DFT results

We ran r2SCAN+rVV10 on Ru2Se3S in P21 and found that its cell volume per atom is 16.9 Å3/atom.

When orthorhombic Th2AsON in #65 is calculated with DFT (r2SCAN), the cell volume per atom is 19.7 Å3/atom.

When triclinic NbSiS2Br6 in #2 is calculated with r2SCAN+D4, the cell volume per atom is 31.3 Å3/atom.

We ran DFT (r2SCAN) on orthorhombic Cs2HgTa2O7 in #44 and found that its cell volume per atom is 16.3 Å3/atom.

When orthorhombic sulfate of potash in #36 is calculated with DFT-PBE, the cell volume per atom is 17.9 Å3/atom. When K2SO4 (Pnma) is measured, the volume is 15.50 Å³/atom (diffraction).

We ran DFT (r2SCAN) on cubic dicalcium iron hexahydride in #225 and found that its cell volume per atom is 9.4 Å3/atom.

We ran DFT (r2SCAN) on monoclinic Y2Pt2Cu15 in #12 and found that its cell volume per atom is 13.8 Å3/atom.

We ran DFT-PBE on B2 YAu in #221 and found that its cell volume per atom is 23.4 Å3/atom. Experiment gives it a volume of 22.54 Å³/atom (diffraction).

We ran hybrid DFT (HSE06) on CdF in I4/mmm and found that its cell volume per atom is 17.5 Å3/atom.

We ran DFT (r2SCAN) on Sr2SiP4 in I-42d and found that its cell volume per atom is 23.9 Å3/atom.

When rhombohedral Mg2FeRuO6 in #146 is calculated with r2SCAN+U, the cell volume per atom is 10.2 Å3/atom.

When orthorhombic Lu3Co9In2 in #65 is calculated with DFT (r2SCAN), the cell volume per atom is 15.7 Å3/atom.

When monoclinic AgVSe2 in #8 is calculated with r2SCAN+rVV10, the cell volume per atom is 20.9 Å3/atom.

We ran DFT (r2SCAN) on orthorhombic Cu2GaAlSe4 in #31 (without spin polarization) and found that its cell volume per atom is 21.7 Å3/atom.

We ran DFT (r2SCAN) on cubic Cu6SnWS8 in #216 and found that its cell volume per atom is 21.0 Å3/atom.

We ran DFT-PBE on V2H in P4/nmm and found that its cell volume per atom is 9.8 Å3/atom.